1. ordered CdS0.5Se0.5 (P-4m2, no. 115), biaxial ε∥ = -1.5%, (110) plane: MACE-MPA-0 (machine-learned potential) volume per atom 28 Å³/atom
2. MoGeSi (P4/mmm, no. 123): MACE-MPA-0 (machine-learned potential) volume per atom 15 Å³/atom
3. Zr3Mo3C2N4 (P3m1): DFT-PBE volume per atom 12 Å³/atom
4. Cu2PdSn (P21/m, no. 11): DFT-r2SCAN volume per atom 15 Å³/atom
5. C54 titanium digermanide: DFT-PBE volume per atom 16 Å³/atom [lab value: volume 15.97 Å³/atom (diffraction)]
6. Se (P3121), +1% uniaxial strain along [11-20]: PET-OMAD-S+D3(BJ) (machine-learned potential) volume per atom 22 Å³/atom [lab value: unstrained Se (P3221): volume 27.10 Å³/atom (diffraction)]
7. cubic CsPbBr3 (Pm-3m): PBE+SOC volume per atom 43 Å³/atom [lab value: volume 40.45 Å³/atom (diffraction)]
8. silver lanthanum tungstate (C2/m, no. 12), biaxial ε∥ = -1%, (001) plane: DFT-PBEsol volume per atom 13 Å³/atom
9. CuPt-ordered In2AsSb (R3m), -1.5% biaxial strain in the (10-10) plane: CHGNet 0.3.0 (machine-learned potential) volume per atom 33 Å³/atom
10. SiSb (P-6m2, no. 187): DFT-PBEsol volume per atom 21 Å³/atom
11. ordered Hf0.25Zr0.75O2 (Pmm2, no. 25), biaxial ε∥ = +1.6%, (100) plane: DFT-PBEsol volume per atom 11 Å³/atom
12. ordered Mg0.5Zn0.5O (R3m, no. 160), biaxial ε∥ = +0.8%, (0001) plane: DFT-PBEsol volume per atom 12 Å³/atom
13. ordered NaTa0.5Nb0.5O3 (P4/mmm, no. 123): DFT-PBEsol volume per atom 12 Å³/atom
14. InBiS2 (P-6m2, no. 187), at 6 gigapascals: r²SCAN+SOC volume per atom 25 Å³/atom
15. NbWCN (Cm, no. 8): SevenNet-l3i5 (machine-learned potential) volume per atom 11 Å³/atom
16. cobalt (Fm-3m, no. 225): SevenNet-l3i5 (machine-learned potential) volume per atom 11 Å³/atom [lab value: volume 11.13 Å³/atom (291 K, diffraction)]